With GW (G₀W₀@PBEsol), we obtain for Ge2H12B2N2 (#14) (at p = 2 GPa) a theoretical band gap of 5.48 eV. With r²SCAN0, we obtain for CH7Ga3O (#2) a theoretical smallest direct gap of 4.698 eV. Calculations on BaFe4O7 (#176) (uniaxial strain ε = +2.25% along [1-100]) with HSE06 (remark: not the ground state) yield a magnetic moment of 1.67 μB/atom. Calculations on Cr4InGa (P4/nmm) with PET-OMat-S (machine-learned potential) yield a lowest optical phonon at the zone centre (negative if imaginary) of 58.26 cm⁻¹. With PBEsol, we obtain for PdNi2Si2 (#139) (at p = 4 GPa) a density of states within about 0.2 eV of the Fermi level of 0.585 states/eV per atom. Calculations on Cu4Mg2SiGeS8 (#38) with MS1 yield a hole mass (harmonic mean over directions) of 0.664 m_e. Calculations on Mg2ZrPbO6 (R3) with HSE06+BSE yield a binding energy of the lowest direct exciton of 0.645 eV, an energy of the lowest bright exciton of 3.472 eV and a refractive index at 589 nm with excitons of 2.208. Calculations on ZrMo6P4 (#187) with r2SCAN yield a density of states within about 0.4 eV of the Fermi level of 0.650 states/eV per atom. With SevenNet-l3i5 (machine-learned potential), we obtain for LaAg2O4 (I41/a) a volume of 14.2 Å³/atom. Calculations on Cd2HgSe3 (#44) with MACE-MPA-0 (machine-learned potential) yield a volume of 30.6 Å³/atom. With HSE06, we obtain for Ag3NbSe3Te (R3m) a volume of 31.5 Å³/atom. Calculations on pyrite-type SnO2 (Pa-3) (+2.25% shear strain between [110] and [001]) with GW (G₀W₀@r²SCAN) yield a theoretical band gap of 2.63 eV. In experiments on unstrained SnO2 (P42/mnm), the band gap is 3.6 eV (300 K, optical). Calculations on RbTe (#55) with HSE06 yield a lattice constant a of 5.959 Å, a lattice constant b of 11.26 Å, a lattice constant c of 4.891 Å, a density of 4.314 g/cm³ and a mean distance to the nearest neighbour of 3.243 Å. Measurements on RbTe (Pbam) find a = 11.151, b = 5.854, c = 4.821 Å (Rietveld refinement of powder diffraction data, on the paper's own axes). With LDA, we obtain for BaSrMg2In6 (#21) (-4.5% (001) biaxial strain) a density of states within about 0.2 eV of the Fermi level of 0.370 states/eV per atom. With PBEsol, we obtain for Y2In4O9 (#8) (+1% (001) biaxial strain) a theoretical band gap of 1.46 eV. Calculations on TiAg6Al5 (#65) (+0.5% (001) biaxial strain) with PBEsol yield a density of states within about 0.4 eV of the Fermi level of 0.443 states/eV per atom, an energy relative to the unstrained cell of 0.127 meV/atom and a mean in-plane stress, positive in tension of 0.068 GPa.